DFT results

Calculations on Mo2W2Ir2PtAg (space group Pmm2) (1 + 1 superlattice) with SevenNet-0 (machine-learned potential) yield an atomic volume of 15.6 Å^3/atom.
With PET-OMAD-S (machine-learned potential), we obtain for Zr2TeSe (space group Pmc21) (1 + 1 superlattice) an atomic volume of 22.1 Å^3/atom.
Calculations on Ba2HgSn (space group P4/mmm) with WC yield an electronic density of states near the Fermi level (within about 0.4 eV) of 0.586 states/eV per atom.
As measured, NaZnF3 (Pnma) has a formation enthalpy of -1344 kJ/mol (powder, 298 K, solution calorimetry in nitric acid). With r2SCAN meta-GGA, we obtain for post-perovskite NaZnF3 (remark: doubtful: it includes the strain energy of another functional's geometry) a heat of formation of -2.74 eV/atom.
Calculations on CrHfC2 (space group I4_1/amd) with DFT-LDA yield an electronic density of states near the Fermi level (within about 0.4 eV) of 0.707 states/eV per atom, a spin polarisation of the electronic states near the Fermi level of 31.39 % and a largest single-site spin moment (m_max) of 0.838 μB.
Calculations on Ni6SnSb (space group P-3m1) (2 + 2 superlattice) with PET-OMat-S (machine-learned potential) yield a Hill shear modulus of 59.15 GPa, a Hill-averaged Young's modulus of 158.8 GPa, a ν (Hill average) of 0.343, a longitudinal acoustic velocity (polycrystalline average) of 5.087 km/s, a vt (polycrystal) of 2.489 km/s and a θD^el of 355.1 K.
With r2SCAN meta-GGA, we obtain for MgIr2CoC (space group P4/mmm) (remark: doubtful) a heat of formation of -0.10 eV/atom.
With rev-vdW-DF2, we obtain for a sheet of NbS2H (two layers, parallel, S over H) (remark: doubtful) an ionization potential of 6.38 eV.
Calculations on CsRbKCu3AsP (space group R3m) (1 + 1 superlattice) with DFT (PBEsol) yield a hole effective mass mh* harmonically averaged over directions of 1.068 m0, a Hill shear modulus of 6.07 GPa, a Hill-averaged Young's modulus of 16.81 GPa, a C11 of 37.37 GPa, a C12 of 12.13 GPa and a C13 of 18.97 GPa.
Calculations on ordered Ba0.5Sr0.5C2 (space group Cm) (1 + 1 superlattice) with rMS-RPBEl yield a me* of 0.58 m0.
Calculations on Zn3Co (space group I4/mmm) with DFT (PBEsol) yield a heat of formation of -0.05 eV/atom.
Calculations on VWIr4 (space group P2/c) (2 + 2 superlattice) with DFT (PBEsol) yield a heat of formation of -0.32 eV/atom.
Calculations on Cu2TlInSe4 (space group P222_1) (2 + 2 superlattice) with r2SCAN meta-GGA yield an average distance from Tl to its 4 nearest neighbors of 2.713 Å.
Calculations on TaSbRh6 (space group P4/mmm) (1 + 1 superlattice) with optB88-vdW yield an electronic density of states near the Fermi level (within about 0.4 eV) of 0.686 states/eV per atom.
With MACE-MPA-0 (machine-learned potential), we obtain for Cu2AuGaS4 (space group I-42m) a C44 of 27.71 GPa, a highest phonon frequency at q = 0 for the cell used in the calculation of 294.2 cm^-1, a ν (Hill average) of 0.377, a longitudinal acoustic velocity (polycrystalline average) of 4.276 km/s, a vt (polycrystal) of 1.898 km/s and a θD^el of 235.9 K.
With SevenNet-0 (machine-learned potential), we obtain for W2IrPt (space group P2/m) (2 + 2 superlattice) a Hill shear modulus of 67.43 GPa, a Hill-averaged Young's modulus of 189.6 GPa, a ν (Hill average) of 0.406, a longitudinal acoustic velocity (polycrystalline average) of 4.582 km/s, a vt (polycrystal) of 1.825 km/s and a θD^el of 247.0 K.
Experiment gives Fe3Ge (P63/mmc) a net moment of 1.64 μB/atom (give or take 0.09, at 5 K, by vibrating-sample magnetometry, on a polycrystal). With DFT (PBEsol), we obtain for Fe3Ge (space group Pm-3n) a magnetic moment of 1.69 Bohr magnetons per atom.
With PET-OMat-S (machine-learned potential), we obtain for V10PtRh (space group Pmma) (2 + 2 superlattice) a heat of formation of -0.25 eV/atom.
With DFT (PBEsol), we obtain for YSiGe (space group P2/c) (2 + 2 superlattice) an atomic volume of 19.9 Å^3/atom.
Calculations on La4Pd4CuAg (space group Pmmm) (1 + 1 superlattice) with SOGGA yield an electronic density of states near the Fermi level (within about 0.4 eV) of 0.729 states/eV per atom.
With r2SCAN meta-GGA, we obtain for Zr4Co4NiPd (space group Pmmm) (1 + 1 superlattice) a heat of formation of -0.26 eV/atom.
Calculations on In2Al2N3P (space group R3m) with r2SCAN meta-GGA yield a density ρ of 4.976 g/cm³, a mean nearest-neighbor separation of 2.059 Å, a cell length a of 3.401 Å, a unit cell dimension c of 35.65 Å and an avg. NN distance (In) of 2.152 Å.
Calculations on MgPbBi2 (space group P4/mmm) with DFT (PBEsol) yield a heat of formation of -0.05 eV/atom.
Calculations on PbMgSnTe3 (space group P3m1) with HSE06 hybrid DFT yield a calculated energy band gap of 0.38 eV.
With r2SCAN meta-GGA, we obtain for V2Ru4ZnSi (space group P4/nmm) (2 + 2 superlattice) a R(589 nm) of 64.21 %, a refractive index at a wavelength of 589 nm of 6.333, an optical constant k at λ = 589 nm of 4.123, a refractive index at a wavelength of 193 nm of 1.256 and an optical constant k at λ = 193 nm of 2.446.
Calculations on ordered Cr2As0.5P0.5 (space group P4/mmm) (1 + 1 superlattice) with DFT (PBEsol) (remark: not the ground state) yield a magnetic moment of 1.19 Bohr magnetons per atom.
Calculations on Rb2AgCuTe2 (space group P-6m2) with DFT (PBEsol) yield an atomic volume of 32.1 Å^3/atom.
With DFT (PBEsol), we obtain for CdHgS2 (space group P4/mmm) (1 + 1 superlattice) an electronic density of states near the Fermi level (within about 0.4 eV) of 0.249 states/eV per atom.
With OFR2, we obtain for YPtSi2 (space group Cmcm) (remark: doubtful: it includes the strain energy of another functional's geometry) a heat of formation of -1.00 eV/atom.
With GAM, we obtain for Al2B2N3Sb (space group R3m) an electronic density of states near the Fermi level (within about 0.4 eV) of 0.104 states/eV per atom.
Calculations on Mg4PdPtCu6 (space group R-3m) (1 + 1 superlattice) with r2SCAN+rVV10 yield a calculated energy band gap of 0.00 eV.
Calculations on Sc3Pt2 (space group P-3m1) with r2SCAN+SOC yield a calculated energy band gap of 0.00 eV.